Computed values

SiGe (space group P3m1) by GGA-PBEsol => polycrystalline shear modulus in the Voigt-Reuss-Hill approximation 55.84 GPa, isotropic Young's modulus in the Voigt–Reuss–Hill (VRH) scheme 136.4 GPa, elastic constant C11 164.0 GPa, elastic constant C12 48.63 GPa, elastic constant C13 32.29 GPa
Sn2Si2CGe3 (space group Cmm2) by GGA-PBEsol => average DOS within approximately ±0.4 eV of the Fermi level 0.059 states/eV per atom
CoAg (space group P-6m2), -3% uniaxial strain along [11-20] by MACE-MPA-0 (machine-learned potential) => volume per atom 14.6 A^3/atom
dhcp Cu, +1.5% uniaxial strain along [11-20] by DFT-LDA => theoretical electronic band gap 0.00 eV [measured: unstrained Cu (Fm-3m): band gap 0 eV (a metal, no gap)]
Pb2Bi2Se5 (space group P-3m1), -2% biaxial strain in the (0001) plane by GFN1-xTB (tight binding) => volume per atom 25.6 A^3/atom
L12 MnPt3, at 3 GPa by r²SCAN => min. optical phonon freq. at Γ (imag. as negative) 122.8 cm⁻¹
HfRu2NbO8 (space group P2/m) by SevenNet-l3i5 (machine-learned potential) => volume per atom 11.7 A^3/atom
fcc Co by GGA-PBE => elastic constant C44 144.1 GPa, largest on-site spin moment 1.739 μ_B [measured: C44 92 GPa (298 K); Co (cubic close-packed (fcc), nanocrystalline, Fm-3m): ordered moment 1.8 μB (film, 21.6 nm, for Co, 300 K, SQUID magnetometry)]
Sb2GaN3 (space group P3m1) by r²SCAN => theoretical electronic band gap 0.00 eV
PdPb2 (space group I4/mcm) by r²SCAN => volume per atom 23.7 A^3/atom [measured: volume 22.95 Å³/atom (diffraction)]
ScCa2TaO6 (space group Pmm2) by GGA-PBE => volume per atom 13.5 A^3/atom
Al3GaSe4 (space group I422), at 3 GPa by revPBE => volume per atom 22.4 A^3/atom